At the WC level, PdSnSe2 [R-3m] shows a volume of 22 Å³ per atom.
At the PET-OMAD-S+D3(BJ) (machine-learned potential) level, Ga2 S2 Se1 [I41md, #109] shows a formation energy of -0.7 eV per atom.
According to r²SCAN, Ge1 Sc1 [Cmcm, #63] ((001)-plane biaxial strain: +1.6%) has a lattice constant a of 4.072 Å, a lattice constant b of 10.25 Å, a lattice constant c of 3.737 Å, a density of 5.008 g/cm³, a mean distance to the nearest neighbour of 2.713 Å and a shortest distance from Sc to its first shell of neighbours of 2.805 Å. In experiments on Ge1 Sc1 (Cmcm), a = 4.007, b = 10.06, c = 3.762 Å (powder, diffraction, on the paper's own axes).
According to PBEsol+SOC, HfNbF6 [Fm-3m] (remark: doubtful: a missing or small moment may come from starting with too little spin, or none) has a calculated band gap of 0.0 eV.
According to SevenNet-l3i5 (machine-learned potential), ordered CdS0.25Te0.625Se0.125 [P1, #1] has a transverse speed of sound in a polycrystal of 1.536 km/s and an elastic Debye temperature of 160.7 K.
At the AM05 level, Ni1 P1 Zr2 [Amm2, #38] shows a volume of 16 Å³ per atom.
At the SevenNet-0 (machine-learned potential) level, moncheite (PtTe2) ((0001)-plane biaxial strain: -2.4%) shows an energy relative to the unstrained cell of 2.556 meV/atom and a mean in-plane stress, positive in tension of -0.484 GPa.
According to DFT-LDA, As4 Zr3 [I-43d, #220] (remark: doubtful: it includes the strain energy of another functional's geometry) has a formation energy of -1.0 eV per atom.
According to GGA-PBEsol, Ba2 Fe1 H6 [Fm-3m, #225] has a formation energy of -0.5 eV per atom.
According to PET-OMAD-S (machine-learned potential), Ca1 Ir2 Zr2 [I4/mmm, #139] ((001)-plane biaxial strain: +1.5%) has a lowest optical phonon at the zone centre (negative if imaginary) of 100.8 cm⁻¹.
According to r2SCAN50+SOC, Rb1 S2 Y1 [P63/mmc, #194] ((10-10)-plane biaxial strain: +2.25%) has a calculated band gap of 5.8 eV. Measurements on Rb1 S2 Y1 (R-3m) find a band gap of 4.04 eV (doped, band edge in photoluminescence excitation).
At the r2SCAN+rVV10 level, Co1 Fe1 Rh1 Si1 [F-43m, #216] shows a magnetic moment of 1.4 μB per atom.
According to GGA-PBEsol, ordered GeS0.5Te0.5 [Cm, #8] ((001)-plane biaxial strain: +1%) has a strain normal to the (001) plane of -0.786 %.
At the GGA-PBEsol level, Bi1 Li1 Te2 [R-3m, #166] shows a bulk modulus of 34 GPa.
According to LAK, Au2 Pt1 Sc3 [P4/mmm, #123] (remark: doubtful: it includes the strain energy of another functional's geometry) has a formation energy of -1.0 eV per atom.
At the r²SCAN level, K2NaN9 [C2/m] shows an electron effective mass of 1.13 electron masses.
At the TM level, LiYRhSb [F-43m] shows a hole mass (harmonic mean over directions) of 0.312 m_e.
According to BEEF-vdW, Fe2 Rh1 Ta1 [I4/mmm, #139] has a volume of 14 Å³ per atom.
According to HSE, Pd3Zn [Pm-3m] has a lowest optical phonon at the zone centre (negative if imaginary) of 131.6 cm⁻¹.
According to r2SCAN+rVV10, Mg2LaBiO6 [R-3] has a volume of 14 Å³ per atom.
At the rVV10 level, NbMo5Ir2 [P-4m2] shows a density of states within about 0.2 eV of the Fermi level of 1.161 states/eV per atom.
At the HSE level, B19 VPt [Pmma] (+3% uniaxial strain along [001]) shows a lowest optical phonon at the zone centre (negative if imaginary) of -49.46 cm⁻¹.
At the B1WC level, Mn1 Se2 Zn1 [P-4m2, #115] shows a calculated band gap of 2.5 eV.
According to GGA-PBEsol, In1 Li1 Mg1 O3 [Imm2, #44] has a volume of 10 Å³ per atom.
According to GGA-PBEsol, ordered GaAs0.5Sb0.5 [P3m1, #156] has a density of 5.453 g/cm³, a lattice constant a of 4.153 Å, a lattice constant c of 6.851 Å and a mean distance from the Ga site to its 4 nearest neighbours of 2.554 Å.
According to HSE, C1 W1 [Cmcm, #63] has a volume of 11 Å³ per atom. Experiment gives C1 W1 (P-6m2) a volume of 10.38 Å³/atom (300 K, diffraction).
According to HSE, Cu2 Sc1 Sn3 [P6/mmm, #191] has a density of states within about 0.2 eV of the Fermi level of 0.444 states/eV per atom, an elastic constant C11 of 66.83 GPa, an elastic constant C12 of 77.72 GPa, an elastic constant C13 of 45.58 GPa, an elastic constant C33 of 132.2 GPa and an elastic constant C44 of -20.29 GPa.
At the r²SCAN level, Hg4 Se4 Sn1 Te1 [R3m, #160] (remark: doubtful) shows a density of states within about 0.2 eV of the Fermi level of 0.237 states/eV per atom.
According to r²SCAN, ordered CsAu3Se1.5S0.5 [Cm, #8] has a volume of 31 Å³ per atom.
At the optB88-vdW level, ordered HgS0.25Se0.25Te0.5 [I-42m, #121] (-1.2% [110] uniaxial strain) shows an energy relative to the unstrained cell of 0.470 meV/atom and a uniaxial stress, positive in tension of -0.376 GPa.
At the HSE level, NaLiO [F-43m] shows a formation energy of -1.4 eV per atom.
At the GGA-PBEsol level, N2 Ta1 Zr1 [P-62m, #189] (lattice parameters set to TaNbN2 values) shows a density of states within about 0.4 eV of the Fermi level of 0.447 states/eV per atom.